Simulation summary

compound & symmetry & system & experiment & theory & computed band gap [eV] \\
\hline
2H-SnS2 & P-3m1 & +1.6% biaxial strain in the (0001) plane, other dimensions held & unstrained SnS2 (P-3m1): band gap 2.28 eV (single crystal, XPS and inverse photoemission) & HSE06@PBE & 1.94 \\
AlCo$_{2}$Mo & P4/mmm, #123 & - & - & LDA & 0.00 \\
wurtzite GaN & P63mc & - & band gap 3.42 eV (wurtzite, 300 K) & GW (G0W0@PBE) & 3.12 \\
Al$_{2}$NiRh & P4/mmm, #123 & - & - & PBEsol & 0.00 \\
NbAs & P63/mmc & - & NbAs (I41md): band gap 0 eV (a metal, no gap) & SCAN & 0.00 \\
antifluorite dilithium sulfide & Fm$\bar{3}$m, #225 & - & - & HSE06 & 4.35 \\
AsBaLi & P6$_{3}$/mmc, #194 & - & - & LDA & 0.69 \\
TaW2 & Fmmm & - & - & rev-vdW-DF2 & 0.00 \\
HfN$_{3}$Nb$_{2}$ & I4/mmm, #139 & fixed HfZr$_{2}$N$_{3}$ cell & - & LAK & 0.00 \\
TiWAlC & P63mc & - & - & LDA & 0.00 \\
w-aluminium nitride & - & - & band gap 6.02 eV (298 K, direct) & revTPSS & 4.11 \\
HfO$_{4}$Sn & I4$_{1}$/amd, #141 & - & - & LDA & 2.43 \\
InAl2P2As & P3m1 & - & - & revPBE+D3(BJ) & 1.41 \\
AlInP2 & P-4m2 & - & In0.5Al0.5P (zincblende random alloy, F-43m): smallest direct gap 2.6 eV (film, low-temperature optical absorption) & PBEsol & 1.50 \\
BeSeTeZn & R3m, #160 & biaxial ε$_{∥}$ = -2%, (0001) plane & - & LDA & 1.52 \\
Hg$_{2}$S & Pn$\bar{3}$m, #224 & - & - & SCAN & 0.00 \\